First-principles data

hexagonal LaGa2 in P6/mmm; revTPSS; volume: 23.2 A^3/atom; vs measured: volume 23.72 Å³/atom (293 K, diffraction)